Computed values

crystal & symmetry & case & functional & remark & theoretical E_gap [eV] & lab value \\
\hline
CdMg2ZnS3Se & Cm & -1.2% (001) biaxial strain & PBEsol & - & 2.0 & - \\
InGaSb2 & P3m1 & at 0.5 GPa & PBEsol0 & - & 0.0 & Ga0.5In0.5Sb (alloy, F-43m) at ambient pressure: band gap = 0.34 eV \\
MgCdTe2 & P3m1 & +4.5% shear strain between [1-100] and [0001] & HSE06@PBE & - & 1.9 & - \\
Y4As2Te3 & P-43m & - & LDA & doubtful: the gap is so narrow that the bands may be crossed or inverted & 0.1 & - \\
AlB2N3 & R32 & - & HSE06 & - & 3.4 & - \\
Pb3ZrNb2O9 & P4mm & uniaxial strain ∥ [001]: +0.8% & PBEsol & - & 0.0 & - \\
HfZr2TiO8 & Pm & - & HSE06 & - & 4.6 & - \\
CdHgSeTe & Pmm2 & -3% (001) biaxial strain & PBE & - & 0.0 & - \\
Pt3CoAl4 & R3 & - & r2SCAN & - & 0.0 & - \\
In6Al2N7As & Cm & +2.25% shear strain between [001] and [010] & PBE+D4 & - & 0.0 & - \\
CaF2 & Fm-3m & - & r2SCAN & - & 8.0 & band gap = 12.5 eV \\
TlNdTe2 & R-3m & on the lattice of CsNdTe2 & r2SCAN & - & 0.0 & - \\
Ba2ZnN2 & I4/mmm & - & PBE & - & 0.4 & - \\
tetragonal perovskite PbTiO3 & - & +2% (001) biaxial strain & GW (G0W0 from LDA) & - & 3.1 & - \\
cubic perovskite LaScO3 & Pm-3m & - & GW (G0W0 from PBE) & - & 3.8 & LaScO3 (Pnma): band gap = 6.0 eV (onset of optical conductivity) \\
Al2NAs & P3m1 & - & r2SCAN & - & 0.0 & - \\
Ti2MoCN2 & Imm2 & keeping the Ti2HfCN2 lattice & PBEsol & - & 0.0 & - \\
ScNbGe2F6 & Amm2 & - & rVV10 & - & 0.0 & - \\
WSeTe & - & free-standing 2D crystal & PBE & - & 1.2 & - \\
In3Al2Sb5 & C2 & on the lattice of Ga3Al2Sb5 & PBE+D3(BJ) & - & 1.0 & - \\
BaGa2ZrO6 & P4/mmm & - & HSE03 & - & 2.6 & - \\
In2AlSb3 & P3m1 & - & GW (G0W0 from PBE) & - & 0.7 & - \\
PtAl7 & Cmmm & - & LDA & - & 0.0 & - \\
GeS & Fm-3m & keeping the GeSe lattice & PBE & - & 0.3 & unstrained GeS (orthorhombic): band gap = 1.6 eV (indirect) \\
Cd2SnGeO6 & R3 & 16 GPa & PBE & - & 1.4 & - \\
Sn2SSe & - & free-standing 2D crystal & HSE06 & - & 1.6 & - \\
sphalerite (ZnS) & - & - & HSE06@PBE & - & 3.4 & band gap = 3.7 eV (sphalerite, 0 K) \\
Au3AgIn & P3m1 & -1% (0001) biaxial strain & PBE+D3 & - & 0.0 & - \\
In2GaAlN4 & P3m1 & P3m1-ordered, unlike-pair fraction 10% & PBE & doubtful: the gap is so narrow that the bands may be crossed or inverted & 0.1 & - \\
Hf2ZrTiSi4 & Pm & -1.5% (100) biaxial strain & PBEsol & - & 0.0 & - \\
VH & Fm-3m & on the lattice of CoH & HSE06 & - & 0.0 & - \\
InAlN2 & P4/mmm & - & LDA (VWN) & - & 1.2 & Al0.5In0.5N (alloy, wurtzite, P63mc): optical gap = 2.56 eV (film, sputtered on sapphire, degenerate n-type 10^20-10^21 cm-3, Burstein-Moss shifted) \\